At the PBEsol level, fergusonite LaNbO₄ ((001)-plane biaxial strain: +2.4%) shows a lowest ω_opt(Γ) (< 0 if imaginary) of 79.95 1/cm, an orientationally averaged electronic relative permittivity εr,∞ of 4.774 and a long-wavelength index of refraction (isotropic average) of 2.185. Experiment gives unstrained LaNbO4 (fergusonite, C2/c) a refractive index of 2.187 (single crystal, greatest principal value). At the PBEsol level, ordered Cs₂S₀.₅Te₀.₅ (R3̄m) shows a volume per atom of 49.7 Å3/atom. According to GAM, Mo3Al5 (Cmmm) has an E_form of -0.17 eV per atom. At the r2SCAN level, MnCo₂Sn₄ (R3̄m) shows a lowest ω_opt(Γ) (< 0 if imaginary) of 100.7 1/cm. According to PBEsol, Zr₂Cu₃Si (R3̄m) has a lowest ω_opt(Γ) (< 0 if imaginary) of 127.8 1/cm. According to r2SCAN, MgCd₂WO₆ (R3) (at a pressure of 2.5 GPa) has a lattice parameter along the a axis of 5.402 Å, a lattice parameter c of 13.53 Å, a D_calc of 7.709 g cm⁻³, a mean nearest-neighbor separation of 1.986 Å, a shortest W nearest-neighbour distance of 1.901 Å and a longest W–neighbour distance in the first coordination sphere of 1.941 Å. According to PBEsol, NiCuTe (F4̄3m) (at a pressure of 20 GPa) has a volume per atom of 14.3 Å3/atom. According to mBEEF, Rh₂CuGa (Fm3̄m) has a volume per atom of 12.9 Å3/atom. At the HSE06 level, Pb₄Se₂STe (Cm) (-1% uniaxial deformation along [001]) shows a volume per atom of 29.8 Å3/atom. According to r2SCAN, LaBi4AgS8 (R3m) has a D_calc of 5.470 g cm⁻³, a mean nearest-neighbor separation of 2.661 Å, a lattice parameter along the a axis of 8.146 Å, a lattice parameter c of 21.23 Å and a mean radius of the first coordination shell around the bismuth site of 2.808 Å. According to MACE-MPA-0 (machine-learned potential), PdNiIn₂ (Fm3̄m) has a lowest ω_opt(Γ) (< 0 if imaginary) of 95.51 1/cm. According to PBEsol+DMFT, B2 RuAl (Pm-3m) (-4.5% uniaxial strain along [111], other dimensions held) has a largest screened d-shell local moment in the paramagnetic phase of 0.119 μ_B, a largest instantaneous d-shell magnetic moment of 1.386 μ_B and a ratio of the quasiparticle effective mass to the band mass of 1.188. At the r²SCAN+D4 level, RbF₂ (I4/mmm) (+2% uniaxial deformation along [100]) shows a DOS within ~0.2 eV of EF of 1.350 states/eV per atom, a Fermi-surface average of vF of 1.295 10⁵ m/s, an energy relative to the unstrained structure of 0.563 meV/atom and a uniaxial stress (tension positive) of 0.536 GPa. At the HSE06 level, Co₃Pt₆Ni₂Pd (P1̄) shows a volume per atom of 14.0 Å3/atom. At the HSE06 level, SrAl2O4 (P6322) (on the lattice of BaAl2O4) shows a calculated Eg (direct) of 5.136 eV. Experimentally, unstrained SrAl2O4 (P21) has a band gap of 6.5 eV. According to WC, Al3PSb2 (Imm2) (+4.5% biaxial strain in the (001) plane, other dimensions held) has a calculated Eg (direct) of 0.709 eV. According to HSE06, ordered Ba₂Si₀.₅Ge₀.₅ (R3̄m) has a calculated band gap Eg of 0.39 eV. At the PET-OMat-S (machine-learned potential) level, MgZn₅S₆ (P3m1) shows a volume per atom of 20.7 Å3/atom. According to r²SCAN+rVV10, BaInFeF6 (P3m1) has a largest local spin magnetic moment μ_spin of 4.138 μ_B. According to optB88-vdW, ordered HfSe₁.₅Te₀.₅ (P3m1) (remark: doubtful: it includes the strain energy of another functional's geometry) has an E_form of -1.24 eV per atom. According to SCAN+rVV10, MoNi₂Al (P4/mmm) has a volume per atom of 12.1 Å3/atom. According to vdW-DF3-opt2, Sr₂N₂F (C2/c) has an E_form of -1.71 eV per atom. At the r²SCAN+D4 level, Te₂O₃F₂ (P1̄) ((001)-plane biaxial strain: +2%) shows an energy relative to the unstrained structure of 2.374 meV/atom and an average in-plane stress (tensile positive) of 1.240 GPa. At the HSE06 level, BaPt2Al2 (I4/mmm) shows a volume per atom of 21.8 Å3/atom.